LiNi2SbO6 (R3) | r2SCAN | largest site-resolved magnetic moment: 1.63 Bohr magnetons | spontaneous magnetization: 0.00 T | energy by which FM order is favored over the best competing order: -2 meV per magnetic atom
orthorhombic amminetrihydridoboron | r²SCAN+rVV10 | theoretical smallest direct gap: 6.67 eV
orthorhombic CuY2O4 (#64) | r²SCAN+rVV10 | formation energy: -3.0 eV per atom
hexagonal FeSr3N3 (#176) | PBEsol+DMFT at 600 K, paramagnetic | max. local √⟨m_z²⟩ (DMFT): 2.61 Bohr magnetons | maximum single-axis long-lived local moment of the paramagnetic phase from DMFT: 2.2 Bohr magnetons | energy gap from paramagnetic DMFT: 0.0 eV
orthorhombic Nb3RbO2N4 (#63) | r²SCAN+rVV10 | magnetic moment: 0.0 Bohr magnetons per atom
Ti2InC (P63/mmc) | r2SCAN | volume: 15 Å³/atom
c-boron nitride | r2SCAN | formation energy: -1.3 eV per atom [experiment: formation enthalpy = -266.9 kJ/mol (powder, 298.15 K, fluorine bomb calorimetry)]
tetragonal Li4Cs2Te2Se (#139) | r2SCAN | theoretical Eg: 2.6 eV
trigonal MoTi2SbTe6 (#164) | LDA | volume: 25 Å³/atom
cubic Bi3Ba4LiO12 (#229) | HSE06 | magnetic moment: 0.0 Bohr magnetons per atom
Hg5O2I2 (P-1) | r²SCAN+D4 | volume: 26 Å³/atom
tetragonal SnIr2SrAs (#129) | r2SCAN | K0: 131 GPa
Cs2ThCl6 (Fm-3m) | HSEsol | theoretical Eg: 6.5 eV
KCO2F (Cm) | PBE0 | volume: 16 Å³/atom
cubic BiSbO3 (#216) | PBE | formation energy: -1.2 eV per atom
cubic AcN (actinium mononitride) (#225) | PBE | ρ: 9.41 g/cm^3 | decomposition energy ΔEd (compound minus competing phases): 33 meV per atom | E_coh per atom: 5.51 eV per atom | N(EF): 0.13 per eV per atom
monoclinic Ag2GdLi7 (#12) | r2SCAN (remark: the magnetic order is undecided) | magnetic moment: 0.0 Bohr magnetons per atom
LiLu3Co2C3 (Cccm), no spin | r2SCAN | ρ: 8.82 g/cm^3 | E_coh per atom: 5.45 eV per atom | N(EF): 0.41 per eV per atom
monoclinic CdKCsO2 (#14) | r2SCAN | ion-clamped dielectric constant (r²SCAN): 3.59
trigonal PtPaSi (#156) | r2SCAN | volume: 20 Å³/atom
tetragonal Sc4Sb2O (#139) | r2SCAN | shear modulus G: 43 GPa | Young's modulus E: 112 GPa
tetragonal AlMnAu2 (#123) | r2SCAN | formation energy: -0.3 eV per atom
orthorhombic MnSr4O5 (#47) | PBE | ρ: 5.05 g/cm^3 | decomposition energy ΔEd (compound minus competing phases): 9 meV per atom | E_coh per atom: 5.08 eV per atom | N(EF): 0.10 per eV per atom
orthorhombic Ga4Pt2Ir2Y3 (#71) | PBE | magnetic moment: 0.0 Bohr magnetons per atom